{"formula": "cubic cesium lead chloride", "sg": "Pm-3m, no. 221", "experiment": "bulk modulus = 20.5 GPa (cubic perovskite, 323 K, adiabatic, from single-crystal constants, pulse ultrasonic elastic constants)", "xc": "DFT (r2SCAN)", "bulk modulus B0 [GPa]": 25}
{"formula": "Cd4ZnS5", "sg": "R3m, no. 160", "xc": "r2SCAN, without spin-orbit coupling, over all directions", "average electron effective mass [m_0]": 0.17}
{"formula": "Cu2Ga2Te3Se", "sg": "C2, no. 5", "xc": "r2SCAN+rVV10", "theoretical bandgap [eV]": 0.66}
{"formula": "Ti36Si17BiN18", "sg": "P-6m2", "xc": "DFT (r2SCAN)", "modulus of rigidity [GPa]": 113, "modulus of elasticity [GPa]": 283}
{"formula": "CBTS", "sg": "P3121, no. 152", "experiment": "BaCu2SnS4 (trigonal P31): electronic permittivity = 4.8 (film, spectroscopic ellipsometry)", "xc": "DFT (r2SCAN)", "r2SCAN high-frequency relative permittivity": 7.85}
{"formula": "K2MgSnO4", "sg": "Pc, no. 7", "xc": "derived from HSE06, and from the study of self-trapping (r2SCAN, with the carrier's self-interaction removed), with any spin-orbit correction", "theoretical energy gap, corrected for any spin-orbit coupling, minus the depth of the self-trapped hole (STH) state measured from the VBM [eV]": 2.49}
{"formula": "NbCoGa5", "sg": "P4/mmm", "xc": "DFT (r2SCAN)", "crystallographic density Dx [g/cm³]": 7.84, "cohesive energy per atom [eV/atom]": 3.83, "DOS at EF [per eV per atom]": 0.416}
{"formula": "Cu2SiO3", "sg": "P-42m", "xc": "hybrid DFT (HSE06)", "theoretical Eg (direct) [eV]": 3.32, "crystallographic density Dx [g/cm³]": 2.12, "E_hull (compound itself excluded from the hull) [meV atom⁻¹]": 64}
{"formula": "cadmium hydroxyfluoride", "sg": "P-3m1, no. 164", "xc": "G₀W₀@r2SCAN (with r2SCAN's spin-orbit coupling added)", "smallest direct bandgap in single-shot GW (G₀W₀) with spin–orbit effects [eV]": 4.88, "lowest direct bandgap relative to the fundamental bandgap (one-shot GW with spin-orbit interaction) [eV]": 0.00}
{"formula": "Zn2Ge3O8", "sg": "Cc, no. 9", "xc": "DFT (r2SCAN)", "bulk modulus B0 [GPa]": 186}
{"formula": "Zr2Re7N14", "sg": "C2221, no. 20", "xc": "DFT-PBEsol", "magnetic moment [Bohr magnetons per atom]": 0.00}
{"formula": "Mg2Zn5O7", "sg": "Cc, no. 9", "xc": "hybrid DFT (HSE06)", "theoretical Eg (direct) [eV]": 3.15, "crystallographic density Dx [g/cm³]": 4.86, "E_hull (compound itself excluded from the hull) [meV atom⁻¹]": 23}
{"formula": "Sc3Mg12Si", "sg": "P21/m, no. 11", "case": "H interstitial (H_i)", "xc": "DFT (r2SCAN)", "interstitial hydrogen binding energy [eV]": 1.14, "V(host + one H atom) − V(host) [Å^3]": 0.6, "H-induced change in net cell magnetic moment (one atom added) [μB]": 0.00}
{"formula": "Na6Ag4Mg5Si5O20", "sg": "I-4", "xc": "r2SCAN+rVV10", "mean atomic volume [Å³/atom]": 12.5}
{"formula": "Os2Ga5Si", "sg": "C2/m", "xc": "revTPSS", "formation energy per atom [eV/atom]": -0.21}
{"formula": "mcconnellite (cuprous chromite)", "case": "(01-12) face", "xc": "DFT (r2SCAN)", "specific surface energy [J/m2]": 1.16}